DFT results

r²SCAN predicts that manganese nickel gallium germanide (Mn2Ni4GaGe) (space group C2/m) has a largest local moment of 3.60 μ_B, a saturation magnetic polarisation J_s of 1.13 T, a magnitude of the spin polarization at the Fermi level of 2 % and an energy gain of the FM state over the most stable alternative spin configuration of 59 meV per magnetic atom.

GGA-PBE gives Eu2(BO3)Cl (space group P-3m1) a formation energy from the elements of -2.72 eV per atom.

r²SCAN+U+rVV10 gives Fe3(HPO4)2(OH)5·2H2O (space group Cm) a crystallographic density D_x of 2.98 g cm⁻³.

r²SCAN gives the Y-Mn-In compound YMnIn (space group Amm2) a formation energy from the elements of -0.35 eV per atom.

HSEsol predicts that KTaBr3Cl3 (space group R3m) has a theoretical lowest direct bandgap of 3.02 eV, a theoretical band-gap energy (incl. SOC) of 2.88 eV, a crystallographic density D_x of 3.50 g cm⁻³ and a ΔE vs. competing phases of 13 meV atom⁻¹.

r²SCAN predicts that uranium aluminum silicide (UAlSi) (space group P6/mmm) has a theoretical electronic band gap of 0.00 eV.

r²SCAN gives lithium manganese cobalt phosphide (Li3Mn2CoP3) (space group P4/nmm) a largest local moment of 3.74 μ_B, a saturation magnetic polarisation J_s of 0.05 T, a magnitude of the spin polarization at the Fermi level of 34 % and an energy gain of the FM state over the most stable alternative spin configuration of -385.3 meV per magnetic atom.

r²SCAN predicts that lanthanum titanium oxide (La3Ti4O12) (space group Amm2) has a crystallographic density D_x of 5.64 g cm⁻³, a ΔE vs. competing phases of 22 meV atom⁻¹, a cohesion energy of 6.96 eV per atom and a DOS at the Fermi level of 0.27 per eV per atom.

r²SCAN+U predicts that nickel rhenium fluoride (NiReF6) (space group R-3) has a formation energy from the elements of -2.33 eV per atom.

GGA-PBE predicts that perovskite EuRhO3 has a formation energy from the elements of -1.85 eV per atom.

GGA-PBE gives Ti3Ni4Sb4 (space group P-43m) a formation energy from the elements of -0.54 eV per atom.

r²SCAN+rVV10 gives lithium dysprosium erbium selenide (Li2DyErSe4) (space group R-3m) a crystallographic density D_x of 6.08 g cm⁻³ and a ΔE vs. competing phases of 0 meV atom⁻¹.

r²SCAN gives titanium nickel boride (Ti2NiB2) (space group Immm) a G-modulus of 161.2 GPa and an E-modulus of 390 GPa.

r²SCAN predicts that Zr2NiIn8 (space group P4/mmm) (no spin) has a crystallographic density D_x of 8.14 g cm⁻³, a cohesion energy of 3.46 eV per atom and a DOS at the Fermi level of 0.406 per eV per atom.

a Pourbaix diagram (r²SCAN+rVV10, with tabulated energies of ions and oxides) gives potassium rhodium selenide (KRhSe2) (space group R-3m) a maximum Pourbaix decomposition energy at pH 13 from −0.7 to 0.7 V of 0.82 eV per atom.

r²SCAN+U gives BaLaCoMnO6 (space group P-1) a formation energy from the elements of -2.54 eV per atom.

r²SCAN+rVV10 gives bismuth indium selenide (Bi3InSe6) (space group R3m) an atomic volume of 28.1 Å³/atom.

r²SCAN+rVV10 predicts that Sc2BC2 (space group I4/mmm) has a magnetization M of 0.00 Bohr magnetons per atom.

GGA-PBE gives Na2PtH4 (space group I4/mmm) a formation energy from the elements of -0.37 eV per atom.

GGA-PBE gives rubidium vanadium bromide (RbVBr3) (space group P63/mmc) a crystallographic density D_x of 3.98 g cm⁻³, a ΔE vs. competing phases of -31 meV atom⁻¹ and a cohesion energy of 3.32 eV per atom.

GGA-PBE predicts that Pb2(BF4)F3 (space group P3) has a crystallographic density D_x of 4.58 g cm⁻³, a ΔE vs. competing phases of -25 meV atom⁻¹ and a cohesion energy of 4.60 eV per atom.

GGA-PBE gives Gd2NCl3 (space group C2/c) an atomic volume of 23.0 Å³/atom.

PET-MAD, anharmonic (SCPH), on a structure that the potential relaxed and DFT didn't predicts that potassium silver copper oxide (K2AgCuO4) (space group Amm2) (temperature: 300) has a minimum static SCPH frequency in the supercell at 300 K with a machine-learning interatomic potential of 20 cm⁻¹, a SCPH static frequency of the lowest cell-doubling phonon at 300 K with an MLIP of 35 cm⁻¹, a static ω(Γ) of the lowest optical mode, if IR-active, at T = 300 K (SCPH, MLIP) of 76 cm⁻¹, an anharmonicity score σ^A with quantum zero-point fluctuations at 300 K from SCPH using an MLIP of 0.22, a F_vib(300 K, SCPH, MLIP) of 15.7 meV atom⁻¹ and an onset temperature of phonon stability (SCPH, ML potential) of 0.0 K.

HSE06 predicts that barium nickel sulfide (BaNiS2) (space group P4/nmm) has a theoretical lowest direct bandgap of 0.71 eV.

GGA-PBE predicts that scandium rhodium boride (ScRhB4) (space group Cmmm) has a magnetization M of 0.00 Bohr magnetons per atom.

PET-MAD, harmonic, on a structure that the potential relaxed and DFT didn't predicts that LiAlPoTe (space group I212121) has a wavenumber of the lowest-lying q = 0 optical phonon computed with an ML potential (negative for an unstable mode) of 42 cm⁻¹, an ω_max(Γ) (MLIP, no LO-TO splitting) of 331 cm⁻¹, a lowest phonon frequency at cell-doubling wavevectors from a machine-learning potential (negative if imaginary) of 30 cm⁻¹, a MLIP minimum phonon frequency ω_min (negative if imaginary, otherwise 0) of 0 cm⁻¹, a phonon ω_max (MLIP) of 358 cm⁻¹ and a MLIP-predicted mean phonon wavenumber of 184 cm⁻¹.

GGA-PBE predicts that the Ca-Ni compound CaNi5 (space group P6/mmm) has an anisotropy field μ0H_A (PBE) of 9.5 T, a magnetic hardness parameter κ (PBE) of 3.80, a PBE upper limit on (BH)_max of 21 kJ/m³ and a μ_0M (PBE) of 0.33 T.

r²SCAN+U predicts that Zn3FeInO6 (space group R3m) has a formation energy from the elements of -1.75 eV per atom.

r²SCAN+rVV10 predicts that thorium telluride (ThTe2) (space group P-3m1) (spin-restricted) has a formation energy from the elements of -1.34 eV per atom.

rev-vdW-DF2 predicts that RbC8I (space group Pm) has a crystallographic density D_x of 3.11 g cm⁻³ and a DOS at the Fermi level of 0.00 per eV per atom.

r²SCAN predicts that rubidium lutetium fluoride (RbLuF4) (space group R-3m) has a crystallographic density D_x of 5.63 g cm⁻³, a ΔE vs. competing phases of 45 meV atom⁻¹ and a cohesion energy of 5.31 eV per atom.

GGA-PBEsol predicts that scandium titanium arsenide (Sc2Ti2As3) (space group I213) has a formation energy from the elements of -1.10 eV per atom.